According to MN12-SX, Al₂Ga₂InP₅ [Imm2] has a calculated bandgap energy of 2.06 eV. At the HSE12s level, As₂BeSr₂ [Cmc2₁] (same cell size and shape as Sr₂BeP₂) shows a calculated bandgap energy of 0.00 eV. At the DFT (LDA) level, rock-salt sodium bromide [Fm3̄m] (uniaxially strained by -2% along [110]) shows a calculated bandgap energy of 4.02 eV. Experimentally, unstrained NaBr (NaCl structure, Fm-3m) has a band gap of 7.5 eV (approximate value). According to hybrid DFT (HSE06), scandium monoselenide [P6₃/mmc] (same cell size and shape as ScTe) has a calculated bandgap energy of 0.00 eV. At the HSE03+SOC level, TaNb6VSe4 [I4mm] shows a calculated bandgap energy of 0.00 eV. According to DSH, GeI₆Na₂Sr [R3] (same cell size and shape as Na₂SrSnI₆) has a calculated bandgap energy of 4.61 eV. At the MS-PBEl level, Mg2TeSe [P4/nmm] (2 + 2 superlattice) shows a calculated bandgap energy of 1.34 eV. According to hybrid DFT (HSE06), AlAuTe₂ [I4̄2d] has a calculated bandgap energy of 1.17 eV. According to hybrid DFT (HSE06), Mg₂Pt [C2/c] has a calculated bandgap energy of 0.00 eV. According to hybrid DFT (HSE06), CN₂Sn [P6₃/mmc] (remark: doubtful) has a calculated bandgap energy of 0.46 eV. According to GLLB-SC, scheelite-type yttrium orthovanadate (uniaxially strained by +1% along [001]) has a calculated bandgap energy of 4.58 eV. Experiment gives unstrained YVO4 (I41/amd) an optical gap of 4.0 eV (absorption edge, approximate). At the DFT (LDA) level, CGe₂Sn₃ [I4̄m2] (uniaxially strained by -2% along [001]) shows a calculated bandgap energy of 0.00 eV. According to r2SCAN0, Cd₄MgSe₂Te₃ [Imm2] has a calculated bandgap energy of 2.59 eV. At the DFT (LDA) level, matlockite (PbFCl) [P4/nmm] shows a calculated bandgap energy of 3.16 eV. Experiment gives it a band gap of 5.2 eV (single crystal, reflection spectroscopy). According to MVS, In2Ga2S5Se [C2] (-1.5% uniaxial strain along [100]) (remark: doubtful: the run may have ended in a false, metastable or unconverged electronic or spin state) has a calculated bandgap energy of 1.45 eV. According to DFT (r2SCAN), CoIn₂Sc₃ [P4/mmm] has a calculated bandgap energy of 0.00 eV.